When HfGeTe4 (Cmc21) is measured, the optical gap is 0.6 eV (assuming an indirect gap, at room temperature, from a Tauc plot of absorption).
Task: estimate the GLLB-SC result for HfGeTe4 (Cmc21).
Answer: calculated band gap 0.53 eV

When undoped AlAs (F-43m) is measured, the band gap is 2.15 eV (300 K).
Task: estimate the PBE0 result for a neutral vacancy on the Al sublattice (VAl) in zinc-blende aluminum arsenide (54-atom cell) (remark: doubtful).
Answer: calculated max. energy gap near EF 1.528 eV and M_tot per cell 3 Bohr magnetons

Q: What does DFT (PBEsol) give for the (110) surface of TaRu2Al (P4/mmm) (4.4 Å film)?
A: The average nearest-neighbor distance is 2.557 angstrom, the slab thickness between the outermost nuclei is 2.324 angstrom and the minimum atomic pair distance r_min is 2.543 angstrom.

When FeScO3 (R3c) is measured, the ordered moment is 3.71 μB (for Fe, 5 K, neutron powder diffraction).
Task: estimate the DFT (r2SCAN) result for FeScO3 (R32).
Answer: largest single-site spin moment (m_max) 3.784 Bohr magnetons

Task: estimate the PBE+D4 result for indium monoselenide (R3m).
Answer: atomic volume 29.5 Å³/atom

Q: What does r2SCAN+D3(BJ) give for lanthanum oxyiodide (P4/nmm)?
A: The K0 is 31 GPa.

Q: What does vdW-DF-cx give for a 2D sheet of rhombohedral chromium trichloride (2 layers)?
A: The largest single-site spin moment (m_max) is 2.946 Bohr magnetons.

Q: What does DFT-LDA give for the (11-20) surface of TaMoC2 (P-6m2) (4.4 Å film)?
A: The electronic density of states near the Fermi level (within about 0.2 eV) is 0.652 states/eV per atom.

Q: What does DFT (PBE) give for VCoSi (F-43m)?
A: The linear birefringence (e-ray index minus o-ray index) is 0.000.

When bulk PtBiTe (pyrite type) is measured, the band gap is 0 eV (a metal, no gap).
Q: What does DFT (PBE) give for the (001) surface of PtBiTe (P213) (6.8 Å film)?
A: The calculated band gap is 0.26 eV.

Measurements on VB2 (P6/mmm) find a work function of 3.88 eV (probably effective work function, thermionic emission).
Task: estimate the MS2 result for the (11-20) surface of AlB2-type vanadium diboride (4.5 Å film).
Answer: electron work function 5.32 eV

Q: What does DFT (PBE) give for a neutral vacancy on the Fe sublattice (VFe) in FeNiSb2S2 (Pm) (24-atom cell) (remark: doubtful)?
A: The avg. 1NN radial relaxation around the defect (+ outward, − inward) is 0.039 angstrom and the maximum host-atom displacement Δr_max is 0.175 angstrom.

Task: estimate the DFT (PBE) result for Ti substituting for W in WMoN2 (P63/mmc) (1 in 8).
Answer: electronic density of states near the Fermi level (within about 0.4 eV) 0.326 states/eV per atom

Q: What does DFT (PBEsol) give for a neutral Al-on-Cu antisite defect (AlCu) in PtNiCuAl3 (I4/mmm) (24-atom cell)?
A: The electronic density of states near the Fermi level (within about 0.4 eV) is 0.253 states/eV per atom.

Q: What does DFT (PBE) give for a (110)-oriented slab of barium chloride (about 10 Å thick, with Ca for the outermost Ba)?
A: The average nearest-neighbor distance is 2.877 angstrom, the thickness t measured between outermost atomic centres is 7.541 angstrom and the nearest-neighbour distance from a substitution site to the rest of the slab is 2.710 angstrom.

Task: estimate the rVV10 result for a 2D sheet of lead(II) bromide (R-3m) (2 layers).
Answer: ionisation energy 7.01 eV

Q: What does SevenNet-l3i5 (machine-learned potential) give for ordered Ta0.5Nb0.5B2 (Immm)?
A: The Voigt–Reuss–Hill shear modulus is 150.5 GPa, the Young's modulus E in the Hill approximation is 386.1 GPa, the maximum phonon frequency at Γ (simulation cell) is 779.9 cm-1, the ΔH_mix relative to TaB2 (P6/mmm) and NbB2 (P6/mmm) is -2.222 meV atom⁻¹, the ν_VRH is 0.283 and the vL (polycrystal) is 7.266 km/s.

Q: What does DFT (r2SCAN) give for a sheet of Pb3BiSb5Te12?
A: The CBM depth below vacuum is 4.27 eV.

Q: What does PET-OMat-S (machine-learned potential) give for the (100) surface of Ta5Nb (P2/m) (5.7 Å film)?
A: The specific surface energy is 2.57 J m⁻².

Task: estimate the MACE-MPA-0 (machine-learned potential) result for zinc silicon nitride (P3m1).
Answer: elastic constant C44 63.25 GPa

When Si3N4 (amorphous) is measured, the electron affinity is 2.1 eV.
Task: estimate the optB88-vdW result for the (0001) surface of β-silicon nitride (4.4 Å film).
Answer: CBM depth below vacuum 4.75 eV

Q: What does PET-OMat-S (machine-learned potential) give for ordered Ta0.75Nb0.25NO (P1)?
A: The ΔH_mix relative to TaNO (P21/c) and NbNO (P21/c) is 0.394 meV atom⁻¹.

Task: estimate the DFT (PBE) result for the (010) surface of Ti2CrN3 (Immm) (4.2 Å film).
Answer: electron work function 3.35 eV

Task: estimate the DFT (r2SCAN) result for SrBiSbO6 (P312).
Answer: formation energy from the elements -1.78 eV per atom